Calculated properties

We ran DFT (r2SCAN) on Co$_{8}$N [Fm$\bar{3}$m, #225] and found that its net spin moment is 1.5 μB per atom.

We ran DFT-PBEsol on Sc$_{2}$Zr$_{3}$C$_{4}$ [C2/m, #12] and found that its B$_{0}$ is 160 GPa.

We ran PBEsol ΔSCF, scaled to measurement on Gd(OH)$_{2}$Cl [P2$_{1}$/m, #11] and found that its estimated energy of the first Ce³⁺ 4f–5d absorption band is 3.93 eV.

We ran r2SCAN+rVV10 on the (101) face of BaCu$_{2}$Te$_{2}$ [Pnma, #62] and found that its specific surface energy is 0.6 J/m2.

We ran DFT (r2SCAN) on Zr2Ru3Si4 [C2/c] and found that its formation energy from the elements is -0.9 eV per atom.

When Ti$_{3}$Te$_{2}$ [I4/mmm, #139] is calculated with DFT (r2SCAN), the formation energy from the elements is -0.6 eV per atom.

We ran DFT (r2SCAN) on the (211) face of Sr$_{3}$Pb$_{2}$MgO$_{8}$ [Pm, #6] (remark: may be polar) and found that its specific surface energy is 0.9 J/m2.

We ran DFT (r2SCAN) on NaSrZrSbO$_{6}$ [F$\bar{4}$3m, #216] and found that its net spin moment is 0.0 μB per atom.

When the (210) face of FeB-type YPt [Pnma, #62] is calculated with DFT (r2SCAN), the r2SCAN molecular adsorption energy of H$_{2}$ is -0.13 eV.

When HgCd2Te3 [Cc] is calculated with DFT (r2SCAN), the shear modulus is 14 GPa and the Young's modulus is 38 GPa.

When the (310) face of In$_{2}$AlN$_{3}$ [Cmc2$_{1}$, #36] is calculated with DFT (r2SCAN), the specific surface energy is 1.7 J/m2.

When La3Ga5SnO14 [P321] is calculated with DFT-PBEsol, the mass per unit volume is 6.06 g/cm³.

When the (112) face of Co$_{3}$Ni$_{8}$ [C2/m, #12] is calculated with DFT (r2SCAN), the specific surface energy is 2.5 J/m2.

When CaAl2Si2-type BaMg2As2 [P-3m1] is calculated with r2SCAN, without spin-orbit coupling, averaged at 300 K, over all directions, the average effective mass of holes is 0.62 m_0.

We ran DFT (r2SCAN) on the neutral point defect $\mathrm{v_{As}}$ in cobalt arsenide sulfide (CoAsS) [P2$_{1}$3, #198] and found that its ΔM$_{tot}$ per vacancy is 1 μB.

We ran DFT (r2SCAN) on Li3GaGeO5 [Pna21] and found that its formation energy from the elements is -2.2 eV per atom.